Within HSE06, monoclinic ZrU2Cs2Se6 (C2/m, #12) is found to have a calculated direct band gap of 0.51 eV.
monoclinic Pu2Li2KO7 (C2/m, #12) was studied in HSE06, where its calculated direct band gap equals 2.27 eV.
Within HSE06, triclinic C17H13BF2N2O (P-1, #2) is found to have a calculated direct band gap of 2.51 eV and a calculated E_gap with SO coupling of 2.48 eV.
triclinic C5H9NO5Rh (P-1, #2) was studied in r²SCAN+rVV10, where its calculated direct band gap equals 2.31 eV.
NaMgCl3 (R-3) was studied in HSE06, where its calculated direct band gap equals 6.78 eV and its calculated E_gap with SO coupling equals 6.75 eV.
Ra2Mg(BO3)2 (R-3m) was studied in HSE06, where its calculated direct band gap equals 6.07 eV, its calculated E_gap with SO coupling equals 6.08 eV and its calculated minimum vertical band gap in the presence of SOC equals 6.08 eV.
Within HSE06, RbCdBe2F8 (C2/m) is found to have a calculated direct band gap of 2.85 eV.
Within HSE06, monoclinic C14H10Cl3NO4 (C2, #5) is found to have a calculated direct band gap of 4.16 eV and a calculated E_gap with SO coupling of 4.16 eV.
trigonal Hg2AgCs3Cl8 (P-3m1, #164) was studied in r²SCAN+rVV10, where its calculated direct band gap equals 1.84 eV and its calculated E_gap with SO coupling equals 1.78 eV.
Within HSE06, Cs2AgCuF6 (I4/mmm) is found to have a calculated direct band gap of 1.82 eV.
Within HSE06, BaPb4S5 (Immm) is found to have a calculated direct band gap of 1.60 eV, a calculated E_gap with SO coupling of 0.97 eV and a calculated minimum vertical band gap in the presence of SOC of 0.97 eV.
monoclinic RuEuBa2O6 (C2/m, #12) was studied in HSE06, where its calculated direct band gap equals 2.31 eV.
Within GW (G0W0 from r²SCAN), MnSeO4 (Cmcm) is found to have a calculated direct band gap of 4.36 eV, a calculated E_gap with SO coupling of 4.10 eV, a VBM quasiparticle weight Z of 0.73 and a QP weight at the CBM of 0.81.
Within HSE06, monoclinic SnHfS4 (P2/m, #10) is found to have a calculated direct band gap of 1.63 eV, a calculated E_gap with SO coupling of 0.82 eV and a calculated minimum vertical band gap in the presence of SOC of 1.61 eV.
Within HSE06, monoclinic GdBrCl2 (C2/m, #12) is found to have a calculated direct band gap of 5.54 eV.
antifluorite dimagnesium germanide was studied in HSE06, where its calculated direct band gap equals 1.75 eV and its calculated E_gap with SO coupling equals 0.44 eV. Experimentally, it has a smallest direct gap of 1.64 eV and a band gap of 0.57 eV (optical indirect gap).